When the point defect Vac_Ge (q = 0) (site 1 of 2) in monoclinic Al₂Ge₂O₇ (P2₁/m) (44-atom cell, from the pure elements) is calculated with PBEsol, the E_form is 8.62 eV. When monoclinic Li₈ZnCdN₄ (P2/m) is calculated with r2SCAN, the enthalpy of formation is -0.45 eV/atom. We ran HSE06 on K3NaCu2As2 (Pm) and found that its calculated widest band gap in the vicinity of the Fermi level is 1.511 eV and its calculated energy of the lowest unoccupied state relative to the highest occupied state is 1.511 eV. We ran HSEsol on the point defect Auᵢ (q = 0) in monoclinic Ca₃Au₂Zn₉ (C2/m) (28-atom cell) and found that its DOS within ~0.4 eV of EF is 0.291 states/eV per atom. We ran PBEsol on the point defect Mo_Ti in A15 Ti₃Au (1 in 24) and found that its DOS within ~0.4 eV of EF is 1.022 states/eV per atom. When the (100) surface of orthorhombic ScAlGe (Cmcm) (5.9 Å film) is calculated with HSE06, the work function is 3.85 eV. We ran PBEsol on a neutral Al vacancy in YAgAl2 (C2/m) (36-atom cell, from the pure elements) and found that its E_form is 1.85 eV. When the point defect Vac_Sn (q = 0) (site 2 of 2) in a sheet of HfNbSn₂S₈ (36-atom cell) is calculated with r2SCAN, the thickness d from the bottommost to the topmost atom is 3.372 Å, the average outward breathing displacement of the defect's nearest neighbours is 0.142 Å and the max. displacement of host atoms is 0.470 Å. When tetra-auricupride (AuCu) is calculated with PBEsol, the bulk modulus B0 is 172 GPa. Experimentally, AuCu (alloy, Fm-3m) has a bulk modulus of 163 GPa ((C11+2C12)/3 from measured elastic constants). We ran mTASK on the (110) surface of TiV2Ru (F-43m) (6.4 Å film) and found that its DOS within ~0.2 eV of EF is 1.250 states/eV per atom. When cubic Rb₂RuI₆ (Fm-3m) is calculated with r2SCAN, the maximum local spin moment is 1.469 μ_B. We ran MACE-MPA-0+D3(BJ) (machine-learned potential) on the (110) surface of orthorhombic Ba₂MgBi₂ (Cmc2₁) (9.6 Å film) and found that its surface energy is 0.75 J m⁻².